First-principles data

compound, space group, case, functional, remark, calculated band gap [eV], measured
Cl2 H3 Rb5, C2/m, "(0 1 0) facet, 6.5-Å-thick slab", HSE06, "doubtful: the cells may differ in a second way, such as a distortion that only some of them made, so their differences needn't come from the stated change", 3.4, -
Cu1 La1 S2, Pnma, "(1 0 0) facet, 21.5-Å-thick slab", HSE06, -, 2.7, -
As6 Ca3 Hf1 Sc2, C2/m, "(0 1 0) facet, 17.7-Å-thick slab", HSE06, -, 0.0, -
Mg2 Pd8 Pt3, P-1, "(0 1 0) facet, 5.9-Å-thick slab", rev-vdW-DF2, -, 0.0, -
Al2 Cu1 Pt2 Ti1, P2/m, -, r2SCAN, -, 0.0, -
Au1 Ni2 Zn1, Pmmn, "(1 0 0) facet, 10.6-Å-thick slab", HSE06, -, 0.0, -
Cu1 In1 Pd4, C2/m, "(1 1 0) facet, 10.4-Å-thick slab", HSE06, -, 0.0, -
Ag1 W6, R-3, "(10-10) facet, 6.9-Å-thick slab", HISS, -, 0.0, -
Ba1 Ca1 La1 Sr1 Te4, P2/m, -, PBEsol+D3(BJ), -, 0.0, -
Ca6Pd5Ag, -, "(010) film, about 15 Å thick ({110} on the underlying cubic axes), with La for the outermost Ca", PBEsol, -, 0.0, -
Fr1 H3 K2, P-3m1, -, HSE06, -, 3.4, -
Bi1 S3 Sc1, P21/m, "(1 0 0) facet, 18.3-Å-thick slab", BEEF-vdW, -, 0.7, -
PdAg3, Pmmn, -, PBEsol, -, 0.0, -
Au1 Pt5, P4/mmm, -, TM, -, 0.0, -
Be2 Hg1 Te4 Zn1, P3m1, "(11-20) facet, 6.3-Å-thick slab", HSE06, -, 2.4, -
MgZnSSe, P63mc, -, HSE06, -, 3.1, -
ZrTi3Nb3, -, "(001) film, about 15 Å thick (on the ordered crystal's own axes), with Sc for the outermost Zr", HSE12s, -, 0.0, -
CdMn2Br6, C2/m, -, TM, -, 2.0, -
Ir2 Mg1 O6, P42/mnm, "(0 0 1) facet, 18.5-Å-thick slab", PBEsol, -, 0.0, -
Bi1 K1 S2, P-3m1, -, PBEsol, -, 1.2, "Bi1 K1 S2 (R-3m): optical gap = 1.55 eV (at room temperature, by diffuse reflectance, on a powder)"
Br2 Hf1 I4 Tl2, C2/m, -, HSE06, -, 3.1, -
Ca2Ag, P-62m, "(10-10) surface, 14.1 Å film", HSE06, -, 0.0, -
Cs2 Se1, Fdd2, "(0 1 0) facet, 4.8-Å-thick slab", PBEsol, -, 1.6, -
Bi2 Ir1, C2/m, -, vdW-DF, -, 0.0, "Bi2 Ir1 (monoclinic, P21/c): band gap = 0 eV (a metal, no gap)"
P1 Pt1 Ru1, F-43m, "(1 1 0) facet, 11.8-Å-thick slab", HSE06, -, 0.0, -
Au3 In2 Sb1, Cmcm, -, HSE06, -, 0.0, -
BaPtAuBi2, -, "(100) film, about 10 Å thick (on the ordered crystal's own axes)", HSE06, -, 0.0, -
Sc2TeSe, P63/mmc, "(11-20) surface, 3.9 Å film", HSE06, -, 0.0, -
BaAg2SiS2Te2, C2, "(100) surface, 17.8 Å film", HSE12s, "doubtful: the cells may differ in a second way, such as a distortion that only some of them made, so their differences needn't come from the stated change", 1.9, -
Al1 Co1 Ru1 Ti1, F-43m, "(1 1 0) facet, 6.3-Å-thick slab", r2SCAN, -, 0.0, -
S3 Ta1 Te1 W1, Cm, -, LDA, -, 0.0, -
Ag3 Au1 Se2, R32, "(10-10) facet, 6.3-Å-thick slab", HSE06, -, 1.9, "bulk Ag3 Au1 Se2 (I4132): band gap = 0.9 eV (powder, diffuse reflectance)"